Calculated properties

Compound, Symmetry, Case, Functional, Remark, Result, measured
YPd2Si2, I4/mmm, -, DFT-PBEsol, without LO-TO splitting, maximum zone-center phonon frequency (no LO-TO splitting) 453 cm-1, -
SnS2, -, sheet, DFT (LDA), without LO-TO splitting, maximum zone-center phonon frequency (no LO-TO splitting) 362 cm-1, -
PbZnSe₂, #156, under an applied pressure of 4 GPa, DFT-PBE, -, length of lattice vector a 4.003 Å; unit-cell parameter c 8.051 Å; crystal density 6.398 g/cm3; average distance from each atom to its closest neighbor 2.541 Å; shortest Zn nearest-neighbour distance 2.421 Å; maximum first-shell Zn–neighbour separation r_max 2.510 Å, -
ZnTlScO₄, #160, -, DFT-PBE, -, lowest ω_opt(Γ) (< 0 if imaginary) 67.13 cm-1, -
TaWSi4, C2/m, +3% uniaxial strain along [100], DFT-PBE, -, electronic density of states near the Fermi level (within about 0.2 eV) 0.253 states/eV per atom; strain energy 15.92 meV atom⁻¹; uniaxial stress σ (positive in tension) 11.56 GPa, -
SnPbO3, Amm2, -2.4% biaxial strain in the (001) plane, DFT-PBEsol, -, harmonic average of the effective mass of holes over crystal directions 0.783 m_e; strain energy 14.97 meV atom⁻¹; mean in-plane stress σ∥ (positive = tensile) -7.225 GPa, -
InBeN, #14, -, DFT-PBEsol, -, E_f -0.41 eV/atom, -
ScRuB, #189, -, DFT-PBE, -, electronic density of states near the Fermi level (within about 0.2 eV) 0.772 states/eV per atom, -
PbCdSe₂, #156, -, PET-OMAD-S (machine-learned potential), without LO-TO splitting, maximum zone-center phonon frequency (no LO-TO splitting) 178 cm-1, -
graphite (carbon), #194, "biaxially strained by -2.4% in the (0001) plane, cell otherwise fixed", rev-vdW-DF2, -, lowest ω_opt(Γ) (< 0 if imaginary) 46.29 cm-1, -
KLiTe, #129, "biaxially strained by +3% in the (001) plane, cell otherwise fixed", DFT (LDA), doubtful, harmonic average of the effective mass of holes over crystal directions 0.598 m_e, -
RuSi2, Fm-3m, -, PET-OMat-S (machine-learned potential), -, V/N 15.3 Å^3/atom, -
Rb₂CaSnBr₆, #123, with the lattice vectors of Rb₂PbSnBr₆, DFT-PBE, -, harmonic average of the effective mass of holes over crystal directions 0.187 m_e, -
Li₃Ag₂F₅, #71, -0.8% (001) biaxial strain, PET-MAD-S 1.6 (machine-learned potential), -, V/N 10.5 Å^3/atom, -
t-tellurium, -, +2% (0001) biaxial strain, DFT-r2SCAN, -, V/N 37.1 Å^3/atom, unstrained Te (P3121): volume = 33.99 Å³/atom (diffraction)
ScTlS2, P63/mmc, -1% biaxial strain in the (10-10) plane, DFT (LDA), -, V/N 21.2 Å^3/atom, -
MoPAs, Cm, +0.8% uniaxial strain along [100], SevenNet-0 (machine-learned potential), -, strain energy 0.381 meV atom⁻¹; uniaxial stress σ (positive in tension) 0.942 GPa, -
Cd₅HgS₃Se₃, #8, +2% (001) biaxial strain, HSE06@PBE, -, theoretical VBM–CBM gap 1.31 eV, -
W₂S₃Se, -, sheet, DFT (LDA), doubtful, E_vac − E_CBM 3.71 eV, -
Pb4Ge3Sn, P3m1, -, BLYP, -, electronic density of states near the Fermi level (within about 0.2 eV) 0.360 states/eV per atom, -
Ge₂SiN₄, #9, shear strain of +2.25% between the [010] and [001] directions, DFT-PBEsol, -, strain energy 1.624 meV atom⁻¹; shear stress 2.173 GPa, -
InGa₃Al₂N₆, #6, uniaxial [010] strain of -1%, HSE06@PBE, -, theoretical min. direct gap 2.644 eV, -
GaAlNP, #156, +1% (0001) biaxial strain, DFT-PBEsol, -, length of lattice vector a 3.492 Å; unit-cell parameter c 5.776 Å; crystal density 3.858 g/cm3; average distance from each atom to its closest neighbor 2.064 Å; shortest P nearest-neighbour distance 2.245 Å; maximum first-shell P–neighbour separation r_max 2.382 Å, -
anatase-type ZrO2, I41/amd, -3% biaxial strain in the (110) plane, DFT-r2SCAN, -, V/N 14.0 Å^3/atom, "unstrained ZrO2 (P21/c): volume = 11.73 Å³/atom (298 K, diffraction)"
Nb3MoS7Se, P3m1, -, GFN1-xTB (tight binding), -, theoretical VBM–CBM gap 0.00 eV, -
Al₂InN₃, #36, "biaxially strained by +3% in the (001) plane, cell otherwise fixed", HSE06@PBE, -, theoretical VBM–CBM gap 2.83 eV, -
calcium chloride, #225, -, DFT-PBEsol, -, theoretical min. direct gap 4.704 eV, "CaCl2 (Pnnm): band gap = 10.5 eV (single crystal, XPS and quantum yield)"
Nb2WVO8, C2/m, +1.6% biaxial strain in the (100) plane, revPBE, not the ground state, magnetic moment 0.21 μB per atom, -
PtAgCu₂, #166, uniaxial [0001] strain of +0.8%, PET-OMAD-S (machine-learned potential), -, V/N 13.8 Å^3/atom, -
MoTe2, -, sheet, RPBE, -, theoretical min. direct gap 0.960 eV, -
Ag₂GaAlS₄, #5, -, DFT-PBEsol, -, length of lattice vector a 7.978 Å; unit-cell edge length b 10.46 Å; unit-cell parameter c 5.641 Å; crystal density 4.395 g/cm3; average distance from each atom to its closest neighbor 2.328 Å, -
InScO₃, #194, -, MACE-MPA-0 (machine-learned potential), -, V/N 13.2 Å^3/atom, -